Computed values

At the rev-vdW-DF2 level, PSeF3 [Pmn2_1] (at 8 GPa) shows a cell volume per atom of 14.3 A^3/atom.

According to LDA, RbClF6 [R-3m] has a cell volume per atom of 14.3 A^3/atom.

At the SevenNet-0 (machine-learned potential) level, Ir2Co7Y3 [R-3m] shows a cell volume per atom of 14.9 A^3/atom.

At the SG4 level, Pt2PdSb2 [R-3m] shows a cell volume per atom of 19.4 A^3/atom.

According to GFN1-xTB (tight binding), Mo3TaS7Se [P3m1] (remark: doubtful: it relaxed to a cell whose proportions differ from the given one's by over 8%) has a cell volume per atom of 17.8 A^3/atom.

At the rev-vdW-DF2 level, WCoS2Se2 [P-3m1] shows a cell volume per atom of 17.4 A^3/atom.

According to MACE-MPA-0 (machine-learned potential), ZnIrBa2Se6 [Fm-3m] has a cell volume per atom of 26.5 A^3/atom.

At the HSE06 level, Zr4SnC2Se [P-6m2] (-1.5% biaxial strain in the (0001) plane) shows a cell volume per atom of 16.7 A^3/atom.

According to rev-vdW-DF2, PtSn2S6 [C2/m] (-0.5% biaxial strain in the (001) plane) has a cell volume per atom of 21.4 A^3/atom.

At the PBEsol level, PbHf3 [Pm-3n] shows a cell volume per atom of 21.5 A^3/atom.

At the PET-MAD-S 1.6 (machine-learned potential) level, Pd7Al [Fm-3m] shows a cell volume per atom of 14.7 A^3/atom.

At the MS-PBEl level, FeCrB4 [P6/mmm] (remark: doubtful) shows a cell volume per atom of 7.6 A^3/atom.

At the r2SCAN level, HgCdSeTe [Pmm2] (+3% biaxial strain in the (010) plane) shows a cell volume per atom of 33.4 A^3/atom.

At the PBEsol level, HfTaV2Ge2 [P4mm] shows a cell volume per atom of 15.4 A^3/atom.

At the SevenNet-0 (machine-learned potential) level, SnInCu [R3m] shows a cell volume per atom of 22.0 A^3/atom.

At the BEEF-vdW level, ScInGe2O7 [C2/m] shows a cell volume per atom of 13.2 A^3/atom.

At the PBEsol level, cubic Ti2MgO4 (-3.6% biaxial strain in the (111) plane) shows a cell volume per atom of 10.3 A^3/atom.

According to PBEsol, Sn5SSe3Te [R3m] (at 2 GPa) has a cell volume per atom of 25.7 A^3/atom.

At the r2SCAN level, K2BaIrO4 [I-4m2] shows a cell volume per atom of 17.6 A^3/atom.

At the r2SCAN level, Cd7Cu [Fmmm] (remark: doubtful: it relaxed to a cell whose proportions differ from the given one's by over 8%) shows a cell volume per atom of 20.4 A^3/atom.

Experiment gives CaSiO3 (P-1) at ambient pressure a volume of 13.26 Å³/atom (diffraction). At the PBEsol level, cubic CaSiO3 perovskite (at 6 GPa) shows a cell volume per atom of 8.9 A^3/atom.

At the PBEsol level, Pb4SSe2Te [R3m] shows a cell volume per atom of 28.8 A^3/atom.

According to r2SCAN, InZn2Sb2 [I4/mmm] (+1.2% biaxial strain in the (110) plane) has a cell volume per atom of 25.6 A^3/atom.

At the r2SCAN level, Cs4CdSc2Cl12 [R-3m] shows a cell volume per atom of 29.9 A^3/atom.

At the r2SCAN level, Al2CrNb3B2 [P3m1] shows a cell volume per atom of 14.3 A^3/atom.

According to BEEF-vdW, MnLaGe [P4/nmm] (+2% uniaxial strain along [001]) has a cell volume per atom of 21.8 A^3/atom.

According to PET-MAD-S 1.6 (machine-learned potential), HgZnSeTe [P3m1] has a cell volume per atom of 28.9 A^3/atom.

According to LDA, CIN [Pmmn] has a cell volume per atom of 24.6 A^3/atom.

At the PBEsol level, La4Pb2O [I4/mmm] shows a cell volume per atom of 29.1 A^3/atom.

According to MACE-MPA-0+D3(BJ) (machine-learned potential), Ac2ZnO4 [I4/mmm] has a cell volume per atom of 14.4 A^3/atom.

According to PBEsol, Ti2LaBaN5 [P4/mmm] (+1.5% uniaxial strain along [001]) has a cell volume per atom of 14.0 A^3/atom.

At the HSE06+D3 level, Mo2WSe4Te2 [P3m1] (+3.6% uniaxial strain along [11-20]) shows a cell volume per atom of 22.8 A^3/atom.